Q: What does r2SCAN give for Th<sub>3</sub>Ge<sub>2</sub> [P4/mbm, no. 127]?
A: The cell volume per atom is 26.6 Å³ per atom.
In the lab, Th3Ge2 (P4/mbm) shows a volume of 26.51 Å³/atom (diffraction).

Q: What does r2SCANh give for Au<sub>8</sub>Sc<sub>7</sub>TiS<sub>16</sub> [R-3m, no. 166]?
A: The cell volume per atom is 22.5 Å³ per atom.

Q: What does r2SCAN give for Zr<sub>3</sub>Zn [I4/mmm, no. 139]?
A: The cell volume per atom is 20.6 Å³ per atom.

Task: estimate the r2SCAN result for Y<sub>2</sub>Ru<sub>2</sub>Rh<sub>6</sub>Ge<sub>12</sub>N [Cmm2, no. 35] (treated as non-magnetic).
Answer: cell volume per atom 17.0 Å³ per atom

Task: estimate the r2SCAN+rVV10 result for cesium arsenic bromide (Cs<sub>3</sub>As<sub>2</sub>Br<sub>9</sub>) [P-3m1, no. 164].
Answer: cell volume per atom 33.7 Å³ per atom

Q: What does r2SCAN give for Ag<sub>7</sub>In<sub>6</sub> [R-3m, no. 166]?
A: The cell volume per atom is 20.7 Å³ per atom.

Q: What does r2SCAN+rVV10 give for BaIn<sub>2</sub>Sb<sub>4</sub> [Pnma, no. 62]?
A: The cell volume per atom is 32.7 Å³ per atom.

Task: estimate the HSE06 result for Y<sub>6</sub>WO<sub>12</sub> [R-3, no. 148].
Answer: cell volume per atom 13.4 Å³ per atom
Measurements on it find a volume of 13.48 Å³/atom (diffraction).

Task: estimate the r2SCAN+D4 result for Nb2IrS7 [C2/m].
Answer: cell volume per atom 18.8 Å³ per atom

Task: estimate the r2SCAN+rVV10 result for LuRhGe<sub>2</sub> [Immm, no. 71].
Answer: cell volume per atom 18.0 Å³ per atom

Q: What does r2SCAN+U give for quadruple perovskite Fe4Cu3NdO12?
A: The cell volume per atom is 10.2 Å³ per atom.
Measurements on it find a volume of 10.06 Å³/atom (100 K, diffraction).

Q: What does HSE06 give for NaLa2CuW4O16 [P1]?
A: The cell volume per atom is 13.7 Å³ per atom.

Q: What does HSE06+D3 give for Ag3InAl2Te6 [I-4]?
A: The cell volume per atom is 30.2 Å³ per atom.

Task: estimate the HSE06+D3 result for TiW<sub>7</sub>S<sub>16</sub> [P-6m2, no. 187].
Answer: cell volume per atom 16.8 Å³ per atom

Task: estimate the HSE06 result for AlSiCN [Pmc2<sub>1</sub>, no. 26].
Answer: cell volume per atom 10.3 Å³ per atom

Q: What does r2SCAN give for Ba6In7O16 [I-43d]?
A: The cell volume per atom is 22.8 Å³ per atom.